Computed values

formula	symmetry	system	expt.	theory	remark	result
cubic SiC2N4	Pn-3m, #224	Co_C, 1 out of 16	-	r²SCAN	doubtful	substitution energy 4.57 eV
monoclinic Sc3Hf2ZrN6	C2/m, #12	(010) surface plane, d_slab = 4.8 Å	-	TM	doubtful: it includes the strain energy of another functional's geometry	surface energy 3.44 J/m2
chalcopyrite cadmium silicon phosphide	-	-	band gap 2.2 eV	HSE	-	computed widest gap near the Fermi level 2.026 eV; computed gap between filled and empty levels 2.026 eV
tetragonal K2MgH4	I4/mmm, #139	-	volume 15.82 Å³/atom (diffraction)	SevenNet-0 (machine-learned potential)	-	volume 16.0 Å³/atom